{"formula": "ordered MgSn0.5Ge0.5N2", "sg": "Pc", "case": "+1% biaxial strain in the (001) plane", "xc": "HSE06@PBE", "theoretical direct gap Eg,dir [eV]": 2.949}
{"formula": "As1 F1 Mg1 Zn1", "sg": "P3m1", "case": "at 6 GPa", "xc": "HSEsol", "theoretical direct gap Eg,dir [eV]": 2.143}
{"formula": "ordered Mg0.5Zn0.5O", "sg": "P-4m2", "case": "+2.4% biaxial strain in the (001) plane", "experimental value": "Mg0.5Zn0.5O (alloy, P63mc): band gap 4.5 eV (film)", "xc": "GW (G0W0 from PBE)", "theoretical direct gap Eg,dir [eV]": 3.513}
{"formula": "ordered PbS0.25Se0.25Te0.5", "sg": "Pmm2", "case": "+1.6% biaxial strain in the (001) plane, other dimensions held", "xc": "DFT (PBEsol)", "theoretical direct gap Eg,dir [eV]": 0.357}
{"formula": "Na3As", "sg": "P63/mmc", "xc": "PBE0", "theoretical direct gap Eg,dir [eV]": 1.405}
{"formula": "Ge1 Se1 Sn2 Te2", "sg": "P3m1", "case": "+4.5% shear strain between [1-100] and [0001]", "xc": "TASK", "theoretical direct gap Eg,dir [eV]": 0.794}
{"formula": "Ba5SnO6", "case": "sheet, on the lattice of Pb5SnO6", "xc": "DFT (r2SCAN)", "theoretical direct gap Eg,dir [eV]": 0.541}
{"formula": "ScGaN2", "sg": "R-3m", "case": "on the lattice of ScAlN2", "xc": "vdW-DF-cx", "theoretical direct gap Eg,dir [eV]": 1.155}
{"formula": "seifertite (SiO2)", "sg": "Pbcn", "experimental value": "SiO2 (P42/mnm): optical gap 8.75 eV (single crystal, 290 K, optical absorption threshold)", "xc": "r²SCANh", "theoretical direct gap Eg,dir [eV]": 7.562}
{"formula": "niobium oxide tribromide", "sg": "C2/m", "case": "on the lattice of PaOBr3", "xc": "hybrid DFT (HSE06)", "theoretical direct gap Eg,dir [eV]": 2.550}
{"formula": "t-hafnium(IV) oxide", "experimental value": "HfO2 (monoclinic, P21/c): smallest direct gap 5.61 eV (powder, 300 K, diffuse reflectance)", "xc": "DFT (LDA)", "theoretical direct gap Eg,dir [eV]": 4.696}
{"formula": "ordered Cs0.5Rb1.5Se3", "sg": "Cm", "xc": "HSE06@PBE", "theoretical direct gap Eg,dir [eV]": 1.539}
{"formula": "ordered W0.25Mo0.75S1.5Se0.5", "sg": "Pm", "case": "+1% uniaxial strain along [010], other dimensions held", "xc": "PBE0@PBE", "theoretical direct gap Eg,dir [eV]": 2.579}
{"formula": "LaLuO3", "sg": "P3m1", "case": "+3% biaxial strain in the (0001) plane, other dimensions held", "experimental value": "LaLuO3 (Pnma): optical gap 5.6 eV (at an unstated temperature, on a single crystal)", "xc": "HSE03", "theoretical direct gap Eg,dir [eV]": 5.084}
{"formula": "ordered W0.75Mo0.25SSe", "sg": "Pmm2", "case": "at 1 GPa", "xc": "rev-vdW-DF2", "theoretical direct gap Eg,dir [eV]": 0.804}
{"formula": "ordered Cd0.25Zn0.75Te", "sg": "Cm", "case": "-2.25% biaxial strain in the (001) plane, other dimensions held", "xc": "HSE06@PBE", "theoretical direct gap Eg,dir [eV]": 2.045}